According to SOGGA, Z-phase NbCrN (under biaxial strain of +0.8% in the (100) plane) has an average volume per atom of 10.9 Å³/atom. As measured, unstrained NbCrN (P4/nmm) has a volume of 11.36 Å³/atom (diffraction).
According to rVV10, In$_{3}$Se$_{4}$ [R$\bar{3}$m] has an average volume per atom of 26.5 Å³/atom.
At the PET-OMat-S (machine-learned potential) level, CuAgMgSiSe2Te2 [C2] shows an average volume per atom of 26.9 Å³/atom.
At the GGA-PBEsol level, inverse perovskite Sr$_{3}$GeO [Pnma] (under biaxial strain of -0.75% in the (001) plane) shows an average volume per atom of 25.0 Å³/atom. Measurements on unstrained Sr3GeO (Pnma) find a volume of 25.73 Å³/atom (diffraction).
According to HSE, YLiO$_{2}$ [P6$_{3}$/mmc] has an average volume per atom of 14.9 Å³/atom. Experimentally, YLiO2 (P21/c) has a volume of 12.87 Å³/atom (diffraction).
According to HSE, IrPtPd$_{4}$Au$_{2}$ [I4/mmm] has an average volume per atom of 15.4 Å³/atom.
According to r²SCAN, simple cubic barium bismuthate (at 1.5 GPa) has an average volume per atom of 16.6 Å³/atom. In the lab, BaBiO3 (C2/m) at ambient pressure shows a volume of 16.51 Å³/atom (diffraction).
At the GGA-PBEsol level, LaTeF [P4/nmm] shows an average volume per atom of 22.7 Å³/atom.
At the HSE06+D3 level, C$_{6}$H$_{5}$BrN$_{2}$ [P$\bar{1}$] shows an average volume per atom of 12.5 Å³/atom.
At the r²SCAN level, Fe$_{3}$Sn$_{4}$ [C2/m] (at 4.5 GPa) shows an average volume per atom of 18.2 Å³/atom.
At the PET-OMat-S (machine-learned potential) level, ordered Sn$_{0.5}$Si$_{0.5}$Pb$_{6}$ [R3m] shows an average volume per atom of 41.1 Å³/atom.
According to SevenNet-l3i5 (machine-learned potential), BaNiPdP$_{4}$ [I$\bar{4}$m2] (uniaxial strain ε = -0.5% along [100]) has an average volume per atom of 18.7 Å³/atom.